Computed values

Q: What does PBEsol give for dititanium nitride (Ti2N) (Cmcm, orthorhombic)?
A: The formation energy is -1.29 eV per atom.
Measurements on Ti2N (P42/mnm) find a formation enthalpy of -397.4 kJ/mol (handbook value quoted as experimental).

Task: estimate the r2SCAN result for W3Ga2 (P4/mbm).
Answer: formation energy 0.31 eV per atom